First-principles data

Crystal  Space group  Case  Theory  Remark  Volume per atom [Å³ per atom]  measured
ZnAu2CaSr  No. 44  under uniaxial strain of -1% in the [001] direction  r²SCAN+SOC  -  24.2  -
CdZn2In2O6  R3m  at 2.5 GPa  r2SCAN  -  13.2  -
K2TiF4Cl2  C2/m  -  mBEEF  -  19.8  -
GaZn2CuTe4  No. 121  +0.8% isotropic strain within the (100) plane  optB88-vdW  -  28.9  -
ordered In0.25Ga0.25Al0.5As0.5Sb0.5  No. 3  -  r2SCAN  -  27.3  -
WPbF6  No. 148  -  PBEsol  doubtful  17.8  -
AlBAs2  No. 115  -1.5% isotropic strain within the (001) plane  r²SCAN+D3(BJ)  -  17.4  -
InTlS  No. 63  -2.4% isotropic strain within the (001) plane  LDA  -  24.5  -
Zn4CuAg  No. 12  -  r2SCAN  -  14.0  -
PtMn3  No. 221  +3% isotropic strain within the (110) plane  PET-OMat-S (machine-learned potential)  -  13.6  -
MgScB4  Pmmm  1 + 1 superlattice  LDA  -  9.3  -
Ag4Nb  No. 87  -  r²SCAN+SOC  -  17.2  -
InRh3CaGe  No. 187  -  HISS+SOC  -  18.4  -
β-Sn  I41/amd  +1.6% biaxial strain in the (100) plane  LAK  -  30.6  unstrained Sn (I41/amd): volume = 27.06 Å³/atom (298 K, diffraction)
ordered SiSbTe0.5Se2.5  No. 1  P = 1 GPa  r²SCAN+D3(BJ)  -  26.5  -
TiS2  P42/mnm  -  r2SCAN  -  19.6  TiS2 (C2/m): volume = 39.12 Å³/atom (diffraction)
InAuNi2  No. 123  -  LAK  -  15.3  -
bismuthinite (Bi2S3)  No. 62  under uniaxial strain of -2.4% in the [001] direction  r²SCAN+D3(BJ)-ATM  -  25.0  unstrained Bi2S3 (Pnma): volume = 24.91 Å³/atom (diffraction)
SiC  No. 44  +1.5% isotropic strain within the (010) plane  CHGNet 0.3.0 (machine-learned potential)  -  11.0  unstrained SiC (R3m): volume = 10.33 Å³/atom (diffraction)
GaCaH5  No. 4  +2% isotropic strain within the (001) plane  BLYP+D3(BJ)  -  10.3  -
Hf3Sb  Pm-3m  -  rSCAN  -  21.2  -
TaCo2Si2  No. 139  -  HSE12s  -  12.2  -
ordered Ba0.5Sr0.5TaO3  No. 123  -  HSE06  -  13.3  -
SbOF  No. 33  -  PET-OMat-S+D3(BJ) (machine-learned potential)  -  16.8  SbOF (Pnma): volume = 16.62 Å³/atom (diffraction)